Simulation summary

PBE+D4 predicts that K at the Rb position in F4 Lu1 Rb1 in R-3m (1 in 4) has a calculated largest eigenvalue gap in the neighborhood of the Fermi level of 6.440 eV and a calculated E_gap (HOMO-LUMO) of 6.440 eV. GGA-PBE predicts that Al2GaInP3As in Pmm2 has an atomic volume of 22.8 Å3/atom. GGA-PBE predicts that CrKP2S7 in C2 has a unit cell dimension a of 8.641 Å, a cell parameter along the b axis of 9.792 Å and a cell length c of 6.592 Å. As measured, CrKP2S7 (C2) has a = 8.515, b = 9.585, c = 6.305 Å (X-ray diffraction, on the paper's own axes). revTPSS predicts that Hf3Ge3N8 in R3 (remark: doubtful: it includes the strain energy of another functional's geometry) has a ΔHf of -0.62 eV/atom. GGA-PBEsol gives Al2BAs3(11-20) in P3m1 (9.5 Å slab) an avg. NN distance rNN of 2.245 Å, a slab thickness between the outermost nuclei of 8.530 Å and a minimum nearest-neighbour distance of 2.035 Å. GGA-PBE gives cubic perovskite yttrium monoaluminate in Pm-3m an atomic volume of 10.2 Å3/atom. Measurements on YAlO3 (P63/mmc) find a volume of 12.34 Å³/atom (diffraction). r²SCAN gives Ni4Pt3Mn5 in Pm (remark: not the ground state; doubtful: it includes the strain energy of another functional's geometry) a ΔHf of -0.30 eV/atom. GGA-PBE predicts that the (110) surface of B2 CoGa in Pm-3m (12.2 Å film) has an avg. NN distance rNN of 2.465 Å, a slab thickness between the outermost nuclei of 10.62 Å and a minimum nearest-neighbour distance of 2.414 Å. GGA-PBE predicts that diruthenium phosphide(0 1 0) in Pnma (3.8 Å slab) (remark: doubtful: it includes the strain energy of another functional's geometry) has a specific surface energy of 2.03 J m⁻². GGA-PBE predicts that Ni2CoFe in Pmm2 has a ΔHf of -0.02 eV/atom. GGA-PBE predicts that RuCoNi2Si8 in Cmmm has a unit cell dimension a of 7.760 Å, a cell parameter along the b axis of 10.96 Å and a cell length c of 3.853 Å. PET-OMat-S (machine-learned potential) gives the Ti_{Mo} defect in cubic Laves phase Mo2Hf (1 out of 16) a ΔE_sub of 0.01 eV. WC gives ordered Ta0.5Nb0.5C in C2/m an average DOS within approximately ±0.4 eV of the Fermi level of 0.346 states/eV per atom. GGA-PBEsol predicts that Al2B2PN3 in Pm has an atomic volume of 9.6 Å3/atom. LDA predicts that a neutral P vacancy in In2GaPAs2 in P3m1 (24-atom cell, from the pure elements) (remark: doubtful: it includes the strain energy of another functional's geometry) has a defect formation energy of 2.69 eV. GGA-PBE predicts that ordered Sc0.6Al0.4N in C2/m (remark: doubtful: it includes the strain energy of another functional's geometry) has a ΔHf of -1.61 eV/atom. HSE06@PBE predicts that the (1 1 0) facet of stishovite (silicon(IV) oxide) (11.9 Å slab) has a calculated minimum direct energy gap of 5.985 eV. When bulk SiO2 (P42/mnm) is measured, the optical gap is 8.75 eV (single crystal, 290 K, optical absorption threshold). r²SCAN predicts that the (010) surface of ZrHfSi2 in P21/m (7.5 Å film) (remark: doubtful: it includes the strain energy of another functional's geometry) has a specific surface energy of 1.92 J m⁻². MACE-MPA-0+D3(BJ) (machine-learned potential) predicts that Ga4InP3As2(11-20) in R3m (8.0 Å slab) has a specific surface energy of 0.78 J m⁻². MACE-MPA-0+D3(BJ) (machine-learned potential) predicts that Hf substituting for Ti in Ba2ZrTiO6 in Fm-3m (1 in 4) has a ΔE_sub of -1.35 eV. PBE+D3(BJ) gives a neutral Se vacancy in Se in P3121 (27-atom cell, from the pure elements) (remark: doubtful: it includes the strain energy of another functional's geometry) a defect formation energy of 1.29 eV. r²SCAN gives the (11-20) surface of CrNbC2 in P-6m2 (4.4 Å film) (remark: doubtful) a specific surface energy of 2.86 J m⁻². MACE-MPA-0 (machine-learned potential) gives AlInN2 in Cm an atomic volume of 13.0 Å3/atom. MACE-MPA-0+D3(BJ) (machine-learned potential) gives Mo4S5SeTe2 in Cm a lowest zone-center optical phonon frequency (negative if imaginary) of 62.95 cm⁻¹.